DFT results

r2SCAN meta-GGA run on Hf₇TiC₈ [C2/m], Sc incorporated on the Hf sublattice (Sc_Hf) (site 4 of 4), doped with 7.14% scandium finished: lattice constant a = 11.29 Å, lattice constant b = 6.518 Å, lattice constant c = 5.639 Å, mean distance from the doped site to its 6 nearest neighbours = 2.324 Å, change in volume per atom = -0.002 %
r2SCAN meta-GGA run on LaYTl2S4 [P2/m] finished: lattice constant a = 7.193 Å, lattice constant b = 4.147 Å, lattice constant c = 7.837 Å
r2SCAN meta-GGA run on ZrNi₄Ga [F4̄3m], Pb incorporated on the Ga sublattice (Pb_Ga), 1 out of 4 finished: lattice constant a = 6.784 Å, mean distance from the doped site to its 16 nearest neighbours = 2.891 Å, change in volume per atom = 2.397 %
r2SCAN meta-GGA run on Sr4Ag [Fdd2] finished: lattice constant a = 14.65 Å, lattice constant b = 15.36 Å, lattice constant c = 8.814 Å, density = 3.069 g/cm³, mean distance to the nearest neighbour = 3.148 Å, shortest distance between two atoms = 3.140 Å
r2SCAN meta-GGA run on MnNi₇ [Fm3̄m] finished: lattice constant a = 7.024 Å
r2SCAN meta-GGA run on Co5Pt2Pd [R3m], Ni substituting for Pt (site 1 of 2), 12.5% Ni finished: lattice constant a = 2.626 Å, lattice constant c = 50.36 Å, mean distance from the doped site to its 12 nearest neighbours = 2.609 Å, change in volume per atom = -1.467 %
r2SCAN meta-GGA run on wurtzite InSb [P63mc], Te substituting for In, 12.5% Te finished: lattice constant a = 4.589 Å, lattice constant c = 7.800 Å, mean distance from the doped site to its 4 nearest neighbours = 3.076 Å, change in volume per atom = 0.769 %
DFT (PBEsol) run on Li₂FeAlO₄ [Pmn2₁] finished: lattice constant a = 6.174 Å, lattice constant b = 5.480 Å, lattice constant c = 4.953 Å
HSE06 hybrid DFT run on KLa2TaO6 [R3], Ba substituting for K, 1 in 4 finished: lattice constant a = 6.101 Å, lattice constant c = 14.40 Å, mean distance from the doped site to its 3 nearest neighbours = 2.630 Å, change in volume per atom = 0.258 %
r2SCAN meta-GGA run on CaPdIn [P31m], Au substituting for Pd (next to 3 Ca and 6 In), 1 in 9 finished: lattice constant a = 7.546 Å, lattice constant c = 4.144 Å, mean distance from the doped site to its 9 nearest neighbours = 2.945 Å, change in volume per atom = 0.762 %
r2SCAN meta-GGA run on TiV₅Sn₂ [P4̄m2], Al incorporated on the Sn sublattice (Al_Sn), 1 out of 8 finished: lattice constant a = 4.998 Å, lattice constant c = 4.903 Å, mean distance from the doped site to its 12 nearest neighbours = 2.690 Å, change in volume per atom = -0.982 %
r2SCAN meta-GGA run on ZrAuGa₂ [P4/mmm] finished: lattice constant a = 4.192 Å, lattice constant c = 3.972 Å
DFT (PBEsol) run on Mn₂CoAl₂B₂ [Cmmm], Fe incorporated on the Co sublattice (Fe_Co), 1 out of 5 finished: lattice constant a = 2.854 Å, lattice constant b = 16.60 Å, lattice constant c = 2.817 Å, mean distance from the doped site to its 8 nearest neighbours = 2.424 Å, change in volume per atom = -0.138 %
r2SCAN meta-GGA run on MoPd₄ [I4/m] finished: lattice constant a = 6.206 Å, lattice constant c = 3.845 Å
r2SCAN meta-GGA run on Mg2Zn2Se3Te [Cm], Sb substituting for Se (next to 1 Mg and 3 Zn), 1 in 12 finished: lattice constant a = 13.76 Å, lattice constant b = 4.232 Å, lattice constant c = 7.355 Å, mean distance from the doped site to its 4 nearest neighbours = 2.684 Å, change in volume per atom = 1.588 %
DFT (PBEsol) run on In6NP3As2 [Cm], Ga substituting for In (site 4 of 6), 8.33% Ga finished: lattice constant a = 15.17 Å, lattice constant b = 4.061 Å, lattice constant c = 9.675 Å, mean distance from the doped site to its 4 nearest neighbours = 2.284 Å, change in volume per atom = -1.885 %
r2SCAN meta-GGA run on VRuRhZn [F4̄3m] finished: lattice constant a = 5.961 Å
r2SCAN meta-GGA run on Co₃CuN [Pm3̄m], C incorporated on the N sublattice (C_N), 1 out of 8 finished: lattice constant a = 3.727 Å, mean distance from the doped site to its 6 nearest neighbours = 1.861 Å, change in volume per atom = 0.179 %
r2SCAN+rVV10 run on WMoS₂Te₂ [Pm] finished: lattice constant a = 5.768 Å, lattice constant b = 3.348 Å, lattice constant c = 13.70 Å
r2SCAN meta-GGA run on In₄PAsSb₂ [P3m1], Te incorporated on the As sublattice (Te_As), 1 out of 4 finished: lattice constant a = 4.481 Å, lattice constant c = 14.61 Å, mean distance from the doped site to its 4 nearest neighbours = 2.938 Å, change in volume per atom = 2.172 %
r2SCAN meta-GGA run on Ta2Ni9Al [P4/mmm], Mo substituting for Ta, 1 in 8 finished: lattice constant a = 3.608 Å, lattice constant c = 10.74 Å, mean distance from the doped site to its 12 nearest neighbours = 2.541 Å, change in volume per atom = -0.299 %
DFT (PBEsol) run on ferroelectric LiTaO₃, Re incorporated on the Li sublattice (Re_Li), 1 out of 8 finished: lattice constant a = 5.071 Å, lattice constant c = 14.07 Å, mean distance from the doped site to its 6 nearest neighbours = 2.105 Å, change in volume per atom = -0.502 %
r2SCAN meta-GGA run on D019 MoCo₃ [P6₃/mmc] finished: lattice constant a = 5.048 Å, lattice constant c = 4.114 Å; vs measured: a = 5.125, c = 4.113 Å (quoted from experiment)
DFT (PBEsol) run on YbPd₂Si, (010) surface slab, ca. 10 Å thick finished: lattice constant a = 5.402 Å, lattice constant b = 7.274 Å, mean distance to the nearest neighbour = 2.519 Å, height between the outermost atoms = 9.382 Å
r2SCAN meta-GGA run on RbTi5Se8 [C2/m] finished: lattice constant a = 19.01 Å, lattice constant b = 3.634 Å, lattice constant c = 9.184 Å
r2SCAN meta-GGA run on Ga5Al3P8 [Pm] finished: lattice constant a = 6.688 Å, lattice constant b = 3.865 Å, lattice constant c = 12.81 Å
r2SCAN meta-GGA run on VCrIr₆ [P6̄m2], Co incorporated on the Ir sublattice (Co_Ir) (site 2 of 2), 1 out of 18 finished: lattice constant a = 5.385 Å, lattice constant c = 4.285 Å, mean distance from the doped site to its 12 nearest neighbours = 2.649 Å, change in volume per atom = -1.120 %
r2SCAN meta-GGA run on delafossite LaCuO2 [R-3m], Na substituting for La, 1 in 8 finished: lattice constant a = 3.830 Å, lattice constant c = 17.02 Å, mean distance from the doped site to its 6 nearest neighbours = 2.572 Å, change in volume per atom = -0.399 %
r2SCAN meta-GGA run on La₄InGa₂ [R3̄m] finished: lattice constant a = 5.334 Å, lattice constant c = 25.98 Å
r2SCAN meta-GGA run on Ti₃W₅ [C2/m] finished: lattice constant a = 10.05 Å, lattice constant b = 3.167 Å, lattice constant c = 8.997 Å
r2SCAN meta-GGA run on HfZrCSi [P4/mmm] finished: lattice constant a = 3.558 Å, lattice constant c = 5.077 Å, density = 8.004 g/cm³, mean distance to the nearest neighbour = 2.516 Å, shortest distance between two atoms = 2.516 Å
r2SCAN meta-GGA run on K₂PdS₂ [Immm], Sb incorporated on the Pd sublattice (Sb_Pd), 1 out of 7 finished: lattice constant a = 3.656 Å, lattice constant b = 7.207 Å, lattice constant c = 9.426 Å, mean distance from the doped site to its 4 nearest neighbours = 2.674 Å, change in volume per atom = 2.730 %